Formula & Space group & Case & Method & Remark & Result & measured \\
\hline
Zn4SO3 & P-43m & - & LDA (VWN) & doubtful: it includes the strain energy of another functional's geometry & energy relative to the composition-weighted average of ZnS and ZnO in their F-43m forms 81.06 meV atom⁻¹ & - \\
Ti2MoNi & No. 123 & - & MS1 & - & calculated energy band gap 0.00 eV & - \\
Cd3ZnS2Te2 & Pmm2 & - & rSCAN & - & electron effective mass m* 0.11 m_0 & - \\
potassium hexafluorotantalate(V) & No. 132 & - & vdW-DF & - & calculated energy band gap 6.45 eV & - \\
La6LuScO2 & No. 225 & biaxially strained by +0.5% in the (001) plane & MACE-MPA-0 (machine-learned potential) & without LO-TO splitting & top zone-centre optical mode 277 cm⁻¹ & - \\
SbInF6 & No. 148 & - & optB88-vdW & doubtful: it includes the strain energy of another functional's geometry & formation energy from the elements -2.51 eV atom⁻¹ & - \\
magnesium boronitride & No. 123 & biaxially strained by -0.8% in the (001) plane & MN12-SX & - & calculated energy band gap 1.43 eV & - \\
LuRhF6 & No. 148 & - & r²SCAN+SOC & - & calculated Eg (direct) 2.547 eV & - \\
ZrAgGa & No. 38 & - & DFT (PBEsol) & - & B0 124 GPa & - \\
Ti3Se2 & No. 139 & keeping the Hf3Se2 lattice & BEEF-vdW & - & calculated energy band gap 0.00 eV & - \\
Pd4S3O & No. 121 & - & DFT (r2SCAN) & - & B0 121 GPa & - \\
YPd2AlGa2 & P-3m1 & on the lattice of YPd2ZnGa2 & DFT (r2SCAN) & - & c-axis resistivity scaling figure of merit (ρ0λ) 14.53 10⁻¹⁶ Ω m² & - \\
CaCo2SiSn & No. 107 & - & DFT (PBEsol) & - & B0 100 GPa & - \\
CdPbO3 & No. 148 & - & SevenNet-0 (machine-learned potential) & - & c44 26.53 GPa; ν_VRH 0.357; isotropic aggregate VP 4.290 km/s; S-wave velocity of the polycrystalline material 2.020 km/s; elastic-constant Debye temperature TD 276.1 K & - \\
Na2SnTeO6 & No. 146 & under uniaxial strain of -2% in the [0001] direction & DFT (r2SCAN) & - & a 5.352 Å; c 15.48 Å; density ρ 5.036 g/cc; average distance from each atom to its closest neighbor 2.022 Å; minimum distance from Te to its nearest neighbors 1.927 Å; longest Te–neighbour distance in the first coordination sphere 1.957 Å & - \\
Y2AsO2 & No. 139 & - & hybrid DFT (HSE06) & - & c33 143.2 GPa; c44 11.35 GPa; ν_VRH 0.348; isotropic aggregate VP 4.778 km/s; S-wave velocity of the polycrystalline material 2.309 km/s; elastic-constant Debye temperature TD 293.8 K & - \\
Cu5Sb & No. 12 & - & DFT (r2SCAN) & - & frequency of the lowest Γ-point optical mode (negative values denote imaginary frequencies) 77.30 cm⁻¹ & - \\
HfRuNiZn & No. 47 & - & PET-OMat-S (machine-learned potential) & - & formation energy from the elements -0.44 eV atom⁻¹ & - \\
Pt4NbW3 & No. 139 & - & HSE12 & - & V/N 15.2 Å3/atom & - \\
SrPdH6 & No. 166 & - & revTPSS & - & calculated Eg (direct) 2.656 eV & - \\
BeAg2TiS4 & No. 121 & - & hybrid DFT (HSE06) & - & calculated Eg (direct) 2.311 eV & - \\
InAu2Sb & No. 6 & - & MACE-MPA-0 (machine-learned potential) & - & formation energy from the elements -0.13 eV atom⁻¹ & - \\
Cd2Zn2TeS3 & No. 8 & - & SevenNet-0 (machine-learned potential) & without LO-TO splitting & top zone-centre optical mode 255 cm⁻¹ & - \\
scandium orthoaluminate & No. 26 & - & PET-OMat-S (machine-learned potential) & - & Voigt–Reuss–Hill shear modulus 84.13 GPa; Hill-averaged Young's modulus 219.5 GPa; ν_VRH 0.304; isotropic aggregate VP 8.811 km/s; S-wave velocity of the polycrystalline material 4.674 km/s; elastic-constant Debye temperature TD 713.8 K & ScAlO3 (Pnma): transverse speed of sound 4.86 km/s (polycrystal, bulk density 4.15 g/cm3); ScAlO3 (perovskite, Pnma): shear modulus 140 GPa (isotropic aggregate), longitudinal speed of sound 10.08 km/s (isotropic aggregate) \\
GaAl2NAs2 & Imm2 & - & DFT (PBEsol) & - & elastic-constant Debye temperature TD 421.5 K & - \\
CdInAlTe4 & No. 82 & - & DFT (PBEsol) & doubtful & relative permittivity εr (electronic contribution, averaged over directions) 9.268; n_avg (long-wavelength limit, mean over directions) 3.044 & - \\
Ti3TaAl4 & C2/m & - & PET-OMAD-S (machine-learned potential) & - & B0 116 GPa & - \\
B19 TiAu & Pmma & -2% biaxial strain in the (100) plane & hybrid DFT (HSE06) & - & frequency of the lowest Γ-point optical mode (negative values denote imaginary frequencies) 80.59 cm⁻¹ & - \\
SrAuSi & No. 194 & - & DFT (PBEsol) & - & basal-plane ρλ 10.44 10⁻¹⁶ Ω m²; c-axis resistivity scaling figure of merit (ρ0λ) 65.41 10⁻¹⁶ Ω m²; ν_VRH 0.294; isotropic aggregate VP 3.956 km/s; S-wave velocity of the polycrystalline material 2.137 km/s; elastic-constant Debye temperature TD 246.3 K & - \\
InGa5BSb7 & R3m & - & DFT (r2SCAN) & - & formation energy from the elements -0.06 eV atom⁻¹ & - \\
AlB2-type niobium diboride & No. 191 & - & DFT (PBEsol) & - & formation energy from the elements -0.79 eV atom⁻¹ & formation enthalpy -255.9 kJ/mol (298 K, fluorine bomb calorimetry) \\
In6AlAs6Sb & No. 160 & - & DFT (r2SCAN) & - & a 4.319 Å; c 74.33 Å; density ρ 5.339 g/cc; average distance from each atom to its closest neighbor 2.635 Å & - \\